DFT results

Crystal, Symmetry, Case, Functional, Remark, Result, experiment
In2AuCl3, P-3m1, -, DFT-PBEsol, -, formation energy -0.4 eV/atom, -
Pb2HfTiO6, P4/mmm, -, DFT-PBE, doubtful, hole mass (harmonic mean over directions) 0.453 m_e, -
Pb2ZrTiO6, Pmm2, -, LDA+U, -, theoretical band gap 2.4 eV, -
Ba2TiOF6, Cc, -3% uniaxial strain parallel to [010], DFT-PBEsol, -, lattice constant a 11.49 Å; lattice constant b 8.990 Å; lattice constant c 7.239 Å; density 4.986 g/cm³; mean distance to the nearest neighbour 2.148 Å; shortest distance from Ti to its first shell of neighbours 1.741 Å, "Ba2TiOF6 (Cc): a = 11.446, b = 9.304, c = 7.252 Å (diffraction structure refinement, on the paper's own axes)"
Sr2ZrSi2O8, P4bm, -, DFT-PBE, -, formation energy -3.0 eV/atom, -
4H-zinc(II) sulfide, -, -, DFT-r2SCAN, -, theoretical smallest direct gap 2.757 eV, band gap = 3.85 eV (4H)
Mg3ZnCd2S3Se3, Cm, -3% uniaxial strain along [010], GLLB-SC, -, hole mass (harmonic mean over directions) 0.512 m_e, -
TaWMo2Se8, -, freestanding sheet, DFT-r2SCAN, -, density of states within about 0.2 eV of the Fermi level 0.433 states/eV per atom, -
Bi4AsO4Br, C2/m, -2% biaxial strain parallel to (001), DFT-PBE, -, lattice constant a 12.68 Å; lattice constant b 3.853 Å; lattice constant c 8.264 Å; density 8.955 g/cm³; mean distance to the nearest neighbour 2.432 Å; shortest distance from Bi to its first shell of neighbours 2.234 Å, -
Na2TaNbO6, P4/m, -, DFT-PBEsol, doubtful, hole mass (harmonic mean over directions) 1.749 m_e, -
HgZnTe2, P3m1, -, PBE+D3, doubtful: it includes the strain energy of another functional's geometry, formation energy -0.2 eV/atom, -
indium(II) telluride (InTe), I4/mcm, +3% biaxial strain parallel to (001), DFT-r2SCAN, -, lowest optical phonon at the zone centre (negative if imaginary) -32.81 cm⁻¹, -
K3AgCr2O8, P-3m1, at the lattice parameters of K3NaCr2O8, DFT-PBE, -, theoretical smallest direct gap 2.169 eV, -
InGaTe2, P-6m2, -, PBEsol+D3(BJ), doubtful: it includes the strain energy of another functional's geometry, formation energy -0.2 eV/atom, -
AgBiNCl, R3m, under 2 GPa, revPBE, -, theoretical smallest direct gap 1.405 eV, -
Al2PAs, P-4m2, at the lattice parameters of Ga2PAs, DFT-PBE, -, bulk modulus 74 GPa, -